DFT results

We ran r²SCAN0 on BaSrAgBi (F-43m) (-1% biaxial strain in the (111) plane) and found that its elastic strain energy is 1.655 meV per atom and its average in-plane normal stress (+ tensile, − compressive) is -0.606 GPa.
When C2H2N6O4 (P21/c) (at 4 GPa) is calculated with rVV10, the lowest optical-branch frequency at the BZ center (negative for an imaginary mode) is 48.05 cm^-1.
When the W-Mo-Ru-Cu compound WMoRuCu (Pmm2) is calculated with SevenNet-l3i5 (machine-learned potential) (remark: without LO-TO splitting), the highest Γ-point phonon frequency is 231 cm^-1.
When the Ti-Li-Au compound TiLiAu (I4mm) is calculated with DFT-LDA (remark: not the ground state; doubtful: it includes the strain energy of another functional's geometry), the formation energy is -0.22 eV atom⁻¹.
When Ir3Fe (Cmcm) (+1% biaxial strain in the (001) plane) is calculated with HSE06 hybrid DFT, the electronic density of states near the Fermi level (within about 0.4 eV) is 0.504 states/eV per atom and the largest local spin magnetic moment μ<sub>spin</sub> is 3.583 Bohr magnetons.
We ran HSE06 hybrid DFT on ordered MgSe<sub>0.125</sub>Te<sub>0.875</sub> (Pmm2) and found that its effective mass of electrons is 0.21 mₑ.
When GeMgO<sub>3</sub> (P4mm) (with the lattice vectors of MgTiO<sub>3</sub>) is calculated with DFT-LDA, the effective mass of electrons is 0.16 mₑ.
We ran DFT (PBEsol) on the tantalum vanadium chromium nitride TaV<sub>2</sub>CrN<sub>4</sub> (R3m) (with the lattice vectors of TaNb<sub>2</sub>CrN<sub>4</sub>) (remark: doubtful) and found that its net magnetization is 0.10 μB per atom.
We ran rVV10 on C<sub>3</sub>H<sub>6</sub>N<sub>10</sub>O<sub>3</sub> (P1) (pressurized to 4 GPa) and found that its m<sub>h</sub>* (harmonic average over directions) is 1.764 mₑ.
When BiNbO4 (phase not stated) is measured, the density is 7.297 g/cm³ (from XRD lattice parameters). We ran HSE06 hybrid DFT on BiNbO4 (C2/c) and found that its lattice parameter along the a axis is 7.141 Å, its b-axis length is 11.23 Å, its c-axis lattice parameter is 5.082 Å, its crystallographic density D<sub>x</sub> is 7.748 g cm⁻³, its ⟨d<sub>NN</sub>⟩ is 1.966 Å and its interaxial angle β in the conventional cell is 129.7 deg.
We ran LAK on O<sub>5</sub>SeSn (C2/c) and found that its 50th-percentile optical transition energy is 9.698 eV.
When Fe4PtPd2Ni3 (P4mm) is calculated with r2SCAN meta-GGA, the formation energy is -0.09 eV atom⁻¹.
When cubic perovskite F<sub>3</sub>MnTl (under uniaxial strain of +2% in the [001] direction, other dimensions fixed) is calculated with AM05, the net magnetization is 0.00 μB per atom.
We ran GAM on Ge<sub>2</sub>SSe<sub>3</sub>Sn<sub>2</sub> (I4/mmm) and found that its formation energy is -0.15 eV atom⁻¹.
We ran HSE06 hybrid DFT on the manganese nickel telluride MnNiTe (R3m) (with the lattice vectors of MnPdTe) and found that its net magnetization is 0.00 μB per atom.
When Ba2Ag3Se2Te2 (I4/mmm) is calculated with PET-MAD-S 1.6 (machine-learned potential), the mean atomic volume is 30.1 Å^3/atom.
When GeLaNbO<sub>6</sub> (P-31c) is calculated with WC, the effective mass of electrons is 1.11 mₑ.
We ran MACE-MPA-0 (machine-learned potential) on the Ir-Pt-Al compound Ir<sub>3</sub>Pt<sub>2</sub>Al<sub>5</sub> (P4/mmm) and found that its mean atomic volume is 14.1 Å^3/atom.
When TiPd2CoSi4 (Pm) is calculated with OFR2 (remark: doubtful: it includes the strain energy of another functional's geometry), the formation energy is -0.43 eV atom⁻¹.
When Ca2CoO6Te (P21/c) is measured, the ordered moment is 2.37 μB (for Co, at 2.2 K, by neutron diffraction, on a powder). We ran B3LYP on Ca<sub>2</sub>CoO<sub>6</sub>Te (P2<sub>1</sub>/c) (spin-polarized, FM) and found that its largest local spin magnetic moment μ<sub>spin</sub> is 2.691 Bohr magnetons.
When the hafnium zirconium rhodium antimonide Hf<sub>3</sub>Zr<sub>3</sub>RhSb<sub>2</sub> (P-62m) is calculated with DFT (PBEsol), the electronic density of states near the Fermi level (within about 0.2 eV) is 0.714 states/eV per atom.
We ran HSE12s on the scandium cobalt tantalum oxide ScCo<sub>2</sub>TaO<sub>6</sub> (R3) (remark: doubtful: the cells may be in different spin or electronic states, so their differences needn't come from the stated change) and found that its net magnetization is 0.20 μB per atom.
When the chromium molybdenum vanadium nitride Cr<sub>2</sub>MoVN<sub>4</sub> (P3m1) (P3m1-type order, 9% pairs of dissimilar atoms) is calculated with r2SCAN meta-GGA, the electronic density of states near the Fermi level (within about 0.4 eV) is 0.562 states/eV per atom and the total energy with respect to the P-6m2 configuration with 18% unlike-atom pairs is 35.93 meV per atom.
We ran r²SCAN+SOC on Bi<sub>2</sub>SbSe<sub>4</sub> (Imma) and found that its electronic density of states near the Fermi level (within about 0.4 eV) is 0.330 states/eV per atom.